Within r²SCAN+rVV10, Rb2Na3IO6 (space group C2/m) is found to have a bulk modulus of 59 GPa.

Au2Bi (space group Fd-3m) was studied in r²SCAN, where its bulk modulus equals 111 GPa.

Tl2InNbTe4 (space group I-42m) was studied in r²SCAN+rVV10, where its bulk modulus equals 22 GPa.

CaAuSn (space group Imm2) was studied in r²SCAN, where its bulk modulus equals 63 GPa.

Within r²SCAN, Li2Y3CuGe3 (space group P-6m2) is found to have a bulk modulus of 74 GPa.

zinc-blende HgSe (space group F-43m) was studied in r²SCAN, where its bulk modulus equals 50 GPa. When it is measured, the bulk modulus is 51.6 GPa (zinc blende, high-pressure elastic constant measurement).

NdMo2SiN (space group Cmcm) was studied in GGA-PBE, where its bulk modulus equals 171 GPa.

Within r²SCAN, Ca2Pt2Si (space group C2/c) is found to have a bulk modulus of 88 GPa.

HfCrSi (space group Pnma) was studied in r²SCAN, where its bulk modulus equals 134 GPa.

Within r²SCAN, K2VO2(AsO4) (space group Pmc21) is found to have a bulk modulus of 33 GPa.

Within r²SCAN, PaON (space group F-43m) is found to have a bulk modulus of 250 GPa.

Hf14Sn (space group R-3) was studied in r²SCAN, where its bulk modulus equals 109 GPa.

Within r²SCAN+rVV10, Nd2O2(SO4) (space group C2/c) is found to have a bulk modulus of 127 GPa.

Ti3B4O (space group R-3m) was studied in r²SCAN, where its bulk modulus equals 250 GPa.

Ce2CdN2Te2 (space group P42/nmc) was studied in r²SCAN+rVV10, where its bulk modulus equals 70 GPa.

Within r²SCAN, IrSn2 (space group Fm-3m) is found to have a bulk modulus of 129 GPa.

Within r²SCAN, Pa3NbS4 (space group R-3m) is found to have a bulk modulus of 113 GPa.

Within GGA-PBE, LaMgAg (space group P-62m) is found to have a bulk modulus of 48 GPa.

ReRuSiP (space group Pmc21) was studied in r²SCAN, where its bulk modulus equals 234 GPa.

sodium hydroxide (space group Pnma) was studied in r²SCAN, where its bulk modulus equals 30 GPa.

Gd2AgAu2 (space group I4mm) was studied in r²SCAN, where its bulk modulus equals 89 GPa.

Within r²SCAN, Ta3O7F (space group Cmmm) is found to have a bulk modulus of 256 GPa.

LaZnSb2 (space group P4/nmm) was studied in r²SCAN+rVV10, where its bulk modulus equals 58 GPa.

Within r²SCAN, YCo3B (space group Pm-3m) is found to have a bulk modulus of 151 GPa.